formula & symmetry & case & measured & functional & remark & result \\
\hline
W$_{2}$MoO$_{9}$ & Cmmm, No. 65 & - & - & HSE06@PBE & - & calculated bandgap energy 1.86 eV \\
karrooite (MgTi2O5) & Cmcm & - & - & DFT-PBEsol & - & hole eff. mass (directional harmonic avg.) 1.048 m0 \\
AgHF$_{2}$ & R-3m, No. 166 & under an applied pressure of 12 GPa & - & GW (G0W0@PBE) & - & calculated bandgap energy 3.36 eV \\
gamma-InSe & R3m & - & highest zone-centre phonon 225 cm⁻¹ (γ (3R), single crystal, A1 nonpolar mode, Raman scattering) & PET-OMAD-S+D3(BJ) (machine-learned potential) & without LO-TO splitting & highest-frequency Γ mode without LO–TO splitting 228 cm^-1 \\
ordered In$_{0.5}$Ga$_{0.5}$P$_{0.5}$Sb$_{0.5}$ & P3m1, No. 156 & - & - & PET-OMat-S (machine-learned potential) & - & volume 28.2 A^3/atom \\
ScSbSe$_{2}$Te$_{2}$ & P-6m2, No. 187 & - & - & PBE+D3(BJ) & - & formation enthalpy -0.55 eV atom⁻¹ \\
Pb$_{3}$Si$_{3}$N$_{8}$ & P-6, No. 174 & - & - & MACE-MPA-0+D3(BJ) (machine-learned potential) & - & bulk modulus K 78 GPa \\
Re2WMoTe8 & Pm & at 1.5 GPa & - & r²SCAN+rVV10 & - & D(E) averaged from about 0.4 eV below to about 0.4 eV above E$_{F}$ 0.362 states/eV per atom \\
SrCd$_{2}$Sb$_{2}$ & P-3m1, No. 164 & - & volume 30.04 Å³/atom (diffraction) & MACE-MPA-0 (machine-learned potential) & - & volume 31.4 A^3/atom \\
ordered HfSe$_{0.75}$S$_{0.75}$Te$_{0.5}$ & - & atomically thin sheet & - & DFT (LDA) & - & calculated bandgap energy 0.00 eV \\
ordered Sc$_{0.25}$In$_{0.25}$Al$_{0.5}$N & P3m1, No. 156 & - & - & DFT (LDA) & doubtful: it includes the strain energy of another functional's geometry & formation enthalpy -1.29 eV atom⁻¹ \\
YScSi$_{2}$O$_{7}$ & C2, No. 5 & applied [010]–[100] shear of +3.6% & - & GW (G0W0@PBE) & - & calculated bandgap energy 7.60 eV \\
Cu$_{5}$AuSn$_{2}$ & Amm2, No. 38 & +1% biaxial strain parallel to (010) & - & DFT-PBEsol & - & D(E) averaged from about 0.2 eV below to about 0.2 eV above E$_{F}$ 0.259 states/eV per atom \\
chalcopyrite-type ZnSnSb$_{2}$ & - & - & - & DFT-r2SCAN & - & formation enthalpy -0.11 eV atom⁻¹ \\
willemite-II Si$_{3}$N$_{4}$ & - & under an applied pressure of 4 GPa & Si3N4 (P63/m) at ambient pressure: volume 10.39 Å³/atom (150 K, diffraction) & GFN1-xTB (tight binding) & - & volume 10.2 A^3/atom \\
ordered Sr$_{0.5}$Ba$_{0.5}$ZrO$_{3}$ & P4/mmm, No. 123 & - & - & DFT-PBEsol & - & calculated bandgap energy 3.13 eV \\